DFT results

trigonal Be2Hg2SSe3 in #156 was studied in DFT-PBEsol, where its formation energy equals -0.42 eV atom⁻¹. Within DFT-PBEsol, monoclinic SrPbO3 (strontium plumbate) in #12 is found to have a harmonic mean of the directional hole effective masses of 1.870 m_0, a G_VRH of 20.84 GPa, an isotropic Young's modulus in the Voigt–Reuss–Hill (VRH) scheme of 58.08 GPa, a max. Γ phonon freq. (computed cell) of 585.5 1/cm, a Voigt-Reuss-Hill Poisson ratio ν_VRH of 0.393 and a polycrystalline longitudinal sound velocity of 4.124 km s⁻¹. rhombohedral LaAl3 (lanthanum trialuminide) in #166 was studied in DFT-r2SCAN, where its volume equals 21.1 Å^3/atom. tetragonal Ir3Si in #123 was studied in MACE-MPA-0 (machine-learned potential), where its volume equals 13.7 Å^3/atom. NbRhCo4 in F-43m was studied in DFT-r2SCAN (remark: doubtful), where its K0 equals 223 GPa. Within PET-OMat-S (machine-learned potential), full-Heusler Fe2TiGe in #225 is found to have a volume of 12.1 Å^3/atom. Within DFT-HSE06, CsKLi2ZrTe4 in P2 (remark: without LO-TO splitting) is found to have a highest optical phonon frequency at Γ of 349 1/cm. tetragonal TlAlGa4Ni6 in #139 was studied in MACE-MPA-0 (machine-learned potential), where its wavenumber of the lowest-lying optical phonon at the Brillouin zone centre (negative if imaginary) equals 56.65 1/cm. Within DFT-HSE06, MgLu2GeO6 in R3 is found to have a computed electronic band gap of 6.01 eV. Within rMS-RPBEl, orthorhombic Ir2Y2Mg in #71 (at p = 1.5 GPa) is found to have an average DOS within approximately ±0.2 eV of the Fermi level of 0.473 states/eV per atom. AgZn2AlS2O2 in Fmm2 was studied in DFT-r2SCAN, where its electron effective mass m* equals 0.24 m_0. Within DFT-PBEsol, tetragonal InLiMg2S4 in #121 is found to have a C13 of 42.21 GPa, a C33 of 62.12 GPa, a C44 of 26.39 GPa, a Voigt-Reuss-Hill Poisson ratio ν_VRH of 0.340, a polycrystalline longitudinal sound velocity of 5.048 km s⁻¹ and a transverse sound velocity vt of the polycrystalline aggregate of 2.486 km s⁻¹. Within SG4, cubic InMo3 in #223 is found to have a formation energy of 0.14 eV atom⁻¹. CsCl-type LaIn in Pm-3m was studied in DFT-r2SCAN, where its lattice parameter a equals 3.957 Å, its mass density equals 6.801 g/cm³ and its mean nearest-neighbour distance equals 3.427 Å. Experimentally, it has a = 3.985 Å (CsCl type, 298 K). Within DFT-HSE06, orthorhombic GaY3O6 in #36 (at p = 12 GPa) is found to have a lattice parameter a of 8.616 Å, a b lattice parameter of 10.80 Å, a lattice parameter c of 5.295 Å, a mass density of 5.830 g/cm³, a mean nearest-neighbour distance of 1.994 Å and a minimum first-shell coordination distance d_min of Ga of 1.802 Å. When GaY3O6 (Cmc21) is measured, a = 8.843, b = 11.098, c = 5.398 Å (powder, 295 K, X-ray diffraction, on the paper's own axes). Within DFT-PBEsol, CGe2Si5 in P3m1 is found to have a volume of 18.3 Å^3/atom.